Computed values

compound & symmetry & system & method & remark & result & observed \\
\hline
BaPtIn5 & P4/mmm, No. 123 & - & hybrid DFT (HSE06) & - & incompressibility 52 GPa & - \\
In5N3P2 & R-3m, No. 166 & - & r²SCAN+SOC & - & calculated E_g 0.00 eV & - \\
SrMn2P2 & P-3m1, No. 164 & - & DFT (PBEsol) & - & average DOS within approximately ±0.2 eV of the Fermi level 0.683 states/eV per atom; electron spin polarization in an energy window around E_F 14.98 %; maximum local spin moment 1.734 μ_B & - \\
Ga5Al2SbAs6 & R3m & +3% uniaxial strain along [11-20] & DFT (r2SCAN) & - & atomic volume 24.0 Å^3/atom & - \\
W2NiAl3 & R-3m, No. 166 & -4.5% uniaxial strain along [0001] & hybrid DFT (HSE06) & - & lowest zone-center optical phonon frequency (negative if imaginary) 115.5 cm⁻¹ & - \\
LuPd4In & F-43m, No. 216 & - & DFT (r2SCAN) & without LO-TO splitting & highest phonon wavenumber at q = 0 (without LO–TO splitting) 297 cm⁻¹ & - \\
NbMnRuIr & F-43m, No. 216 & +0.5% biaxial strain in the (111) plane & PET-OMat-S (machine-learned potential) & - & atomic volume 15.4 Å^3/atom & - \\
Hg4SSe2Te & Amm2, No. 38 & - & DFT (PBEsol) & doubtful: two programs disagree under PBEsol; metallic, and in good metals electrons carry most of the heat; the lattice part leaves out scattering by electrons, so may be too high & directionally averaged lattice thermal conductivity κ_L at room temperature 0.533 W/mK; orientation-averaged phonon thermal conductivity at room temperature for isotopically pure material 0.533 W/mK & - \\
RhNiIn2 & P4/mmm, No. 123 & - & WC & - & calculated E_g 0.00 eV & - \\
LaAlSb2S6 & R3m, No. 160 & - & MS1 & doubtful: it includes the strain energy of another functional's geometry & enthalpy of formation -0.79 eV/atom & - \\
Ag2Zn & I4/mmm, No. 139 & +2.4% biaxial strain in the (100) plane, other dimensions held & hybrid DFT (HSE06) & - & average DOS within approximately ±0.2 eV of the Fermi level 0.247 states/eV per atom; mean Fermi speed 13.35 10⁵ m/s; strain energy 10.24 meV per atom; avg. in-plane stress (+ = tension) 3.854 GPa & - \\
CuCoPd2As2 & P-4m2, No. 115 & - & r²SCAN+rVV10 & - & average DOS within approximately ±0.2 eV of the Fermi level 0.519 states/eV per atom; electron spin polarization in an energy window around E_F 26.85 %; maximum local spin moment 1.061 μ_B & - \\
YCuOSe & P4/nmm, No. 129 & - & CAM-B3LYP & - & calculated minimum direct energy gap 5.531 eV & optical gap 2.58 eV (tetragonal, powder, direct, diffuse reflection) \\
Li2MgBr4 & Cmmm, No. 65 & - & r²SCAN+D3(BJ)-ATM & - & atomic volume 23.1 Å^3/atom & - \\
Pb2SeTe & Pmm2, No. 25 & - & optPBE-vdW & - & calculated minimum direct energy gap 0.581 eV & PbSe0.5Te0.5 (alloy, Fm-3m): band gap 0.3 eV (300 K, optical gap) \\
Sr2TeH2 & I4/mmm, No. 139 & - & DFT (r2SCAN) & - & enthalpy of formation -1.21 eV/atom & - \\
SrOs2O6 & P-31m, No. 162 & - & DFT (LDA) & - & enthalpy of formation -1.88 eV/atom & - \\
Hf4N & Pm-3m, No. 221 & -2.25% uniaxial strain along [001], other dimensions held & DFT (PBEsol) & - & average DOS within approximately ±0.2 eV of the Fermi level 0.827 states/eV per atom; strain energy 7.432 meV per atom; uniaxial tensile stress (negative in compression) -6.388 GPa & - \\
Ag2CuAl9 & P-3m1, No. 164 & - & hybrid DFT (HSE06) & doubtful & average DOS within approximately ±0.4 eV of the Fermi level 0.265 states/eV per atom & - \\
Hf2RuAu & Fm-3m, No. 225 & on the lattice of Hf2RuCu & DFT (PBEsol) & - & lowest zone-center optical phonon frequency (negative if imaginary) 96.20 cm⁻¹ & - \\
Ti2WNi & Fm-3m, No. 225 & - & hybrid DFT (HSE06) & without LO-TO splitting & highest phonon wavenumber at q = 0 (without LO–TO splitting) 281 cm⁻¹ & - \\
YScS2 & P4/mmm, No. 123 & - & DFT (LDA) & - & average DOS within approximately ±0.4 eV of the Fermi level 0.480 states/eV per atom; excess enthalpy over a mechanical mixture of Fm-3m YS and Fm-3m ScS 46.23 meV per atom & - \\
TaV3CN & Imm2 & - & DFT (PBEsol) & - & polycrystalline longitudinal sound velocity 6.577 km/s; isotropic aggregate V_S 3.536 km/s; Debye temperature Θ_D from the average sound velocity 519.6 K & - \\
AgCuAl2O4 & P-6m2, No. 187 & -1.2% biaxial strain in the (0001) plane & M06-SX & - & calculated minimum direct energy gap 3.860 eV & - \\